DFT results

Measurements on CePO4 (P6222) find a density of 4.19 g/cm³ (hexagonal). Measurements on CePO4 (P21/c) find a shear modulus of 58 GPa (polycrystal), a Young's modulus of 150 GPa (polycrystal) and a bulk modulus of 121 GPa (polycrystal). Calculations on CePO4 [P6222] with r²SCAN+U yield a modulus of elasticity in shear of 48.5 GPa, a Young's modulus E of 125 GPa, a Poisson ratio (ν) of 0.29, a density of 4.08 g/cc, a bulk modulus under hydrostatic loading of 99.6 GPa and a Ranganathan–Ostoja-Starzewski anisotropy index of 0.33.
With HSE, we obtain for Ca₆AuN₃Br₂ [P3̄m1, No. 164] a calculated minimum vertical gap between the valence and conduction bands of 1.60 eV, a bandgap calculated with spin–orbit coupling (SOC) of 1.49 eV and a calculated smallest same-k valence-to-conduction gap with SOC of 1.49 eV.
With r²SCAN, we obtain for Sr2InTeO6 [P21/c] a Re(ε) at 633 nm of 2.4 and a dielectric loss factor ε″ at 633 nm wavelength of 2.0.
With r²SCAN, we obtain for Y₂MgSe₃ [I4/mmm, No. 139] an interband ε_2 at 3 eV of 2.8 and an interband ε_2 at 5 eV of 5.1.